First-principles data

Q: What does HSE06 give for AsCs3F6 (Fm-3m)?
A: The ρ_calc is 4.218 g/cm^3, the average nearest-neighbor distance ⟨d_NN⟩ is 2.412 Å, the lattice parameter a is 9.745 Å and the ⟨d_NN⟩ (As site, 6-fold coordination) is 2.053 Å.

Task: estimate the r2SCAN result for the Ni-Cu-Al compound NiCuAl2 (Imm2).
Answer: ΔE_f -0.32 eV/atom

Q: What does DD-r2SCANH give for tetragonal silicon disulfide (I-42d) (under +3.6% shear between [110] and [001])?
A: The calculated energy band gap is 4.96 eV.

Task: estimate the RPA@r2SCAN result for the Mg-Ca compound MgCa (Pm-3m).
Answer: ΔE_f -0.06 eV/atom

As measured, PbO2 (P42/mnm) has a volume of 13.87 Å³/atom (diffraction).
Q: What does r2SCAN give for beta-lead dioxide (P42/mnm)?
A: The average volume per atom is 14.2 Å^3/atom.

Task: estimate the HSE06 result for ilmenite-type magnesium metagermanate (R-3) (ε_[0001] = -0.5%, uniaxial).
Answer: avg. transverse strain ε_T 0.082 %

Task: estimate the GLLB-SC result for Mo2SeTe7W2 (P3m1) (ε_[1-100] = +2%, uniaxial).
Answer: reciprocal of the direction-averaged inverse hole effective mass 1.421 m_e

Q: What does r2SCAN-L give for the Lu-Ru-In compound Lu5Ru4In (P4/mmm)?
A: The electronic DOS in a window of about ±0.2 eV centered on the Fermi energy is 0.637 states/eV per atom.

Task: estimate the SevenNet-0 (machine-learned potential) result for Pb6S2SeTe3 (C2/m) (+1.5% biaxial strain in the (001) plane).
Answer: average volume per atom 32.1 Å^3/atom

Q: What does PBEsol give for barium copper silicide (BaCu2Si) (Pmmn)?
A: The ΔE_f is -0.27 eV/atom.

Q: What does PBE0 give for LiAsO2 (P21/m)?
A: The calculated E_g (direct) is 4.884 eV.

Q: What does HSE06 give for hafnium iron platinum antimonide (Hf2FePtSb2) (I-42d) (+2.4% (001) biaxial strain) (remark: doubtful: two programs disagree under PBEsol)?
A: The average electron effective mass is 0.82 m_e.